DFT results

r²SCAN run on Co1 O4 Ti1 V1 (Imma) finished: calculated k-mesh bandgap (can be wider than the actual bandgap, values under 0.1 eV given as 0) = 0.00 eV
GFN1-xTB (tight binding) run on Mo1 S1 Se1 (P-6m2) (remark: doubtful: it relaxed to a cell whose proportions differ from the given one's by over 8%) finished: harmonic average of the effective mass of holes over crystal directions = 1.462 m_0
PBEsol run on Ta2GaC MAX phase (P63/mmc), +0.5% uniaxial strain parallel to [0001] finished: mean density of states in a window of roughly ±0.2 eV centred on E_F = 0.387 states/eV per atom
PBE+D3(BJ) run on Al4Te2SeS (P3m1) finished: frequency of the lowest Γ-point optical mode (negative values denote imaginary frequencies) = 22.88 1/cm
PBEsol run on Ag3 I2 Na3 O2 (P-4m2), +2% (001) biaxial strain finished: m_e* = 0.23 m_0
SCAN run on ordered MnS0.5Te0.5 (R-3m) (remark: doubtful: it includes the strain energy of another functional's geometry) finished: ΔE_f = -0.59 eV atom⁻¹
rev-vdW-DF2 run on 3R graphite (C), +2% (0001) biaxial strain finished: volume = 9.1 Å³/atom; vs observed: unstrained C (R-3m): volume 8.74 Å³/atom (diffraction)
rSCAN run on Al2 C4 Nb3 Ti3 (P-3m1), (0001) biaxial strain, ε_∥ = +2%, ε_⊥ = 0 finished: mean density of states in a window of roughly ±0.4 eV centred on E_F = 0.321 states/eV per atom, strain energy per atom = 14.69 meV atom⁻¹, mean in-plane normal stress in the tension-positive convention = 8.794 GPa
HSE06 run on Pb2TiRuO6 (Pmm2) finished: calculated energy band gap = 0.00 eV
SevenNet-0 (machine-learned potential) run on AgNaO (P4/mmm) finished: VRH shear modulus G = 26.50 GPa, VRH Young's modulus = 67.78 GPa, elastic tensor component C11 = 64.23 GPa, elastic tensor component C12 = 21.76 GPa, elastic tensor component C13 = 27.82 GPa, elastic tensor component C33 = 257.0 GPa
PBEsol run on Ga1 N3 Sc1 Y1 (P3m1) finished: volume = 11.6 Å³/atom
PBE+D3(BJ) run on Cu1 I4 In1 (P-3m1), +1.2% (0001) biaxial strain finished: a-axis length = 4.139 Å, cell parameter along the c axis = 25.85 Å, density ρ = 5.941 g cm⁻³, average nearest-neighbor distance = 2.944 Å, shortest Cu–X distance (X in the first shell) = 2.821 Å, longest Cu–X distance (X = first-shell neighbor) = 2.823 Å
r²SCAN run on Sn2GeSiO8 (Cmm2) finished: ΔE_f = -2.03 eV atom⁻¹
MACE-MPA-0 (machine-learned potential) run on C1 N4 Ta1 V4 (P3m1) finished: elastic tensor component C44 = 68.26 GPa, Poisson's ratio (Voigt–Reuss–Hill average) = 0.332, longitudinal wave velocity of the polycrystalline aggregate = 7.285 km s⁻¹, polycrystalline shear wave velocity = 3.654 km s⁻¹, Debye characteristic temperature from elastic data = 578.6 K
PBEsol run on Fe1 Pd1 (Pm-3m) (remark: not the ground state) finished: total magnetic moment per atom = 1.69 Bohr magnetons per atom; vs observed: Fe1 Pd1 (alloy, Fm-3m): saturation moment per atom 1.685 μB (magnetic induction)
RPBE run on Al1 N1 (F-43m) finished: calculated energy band gap = 3.35 eV; vs observed: band gap 5.4 eV (zincblende, indirect)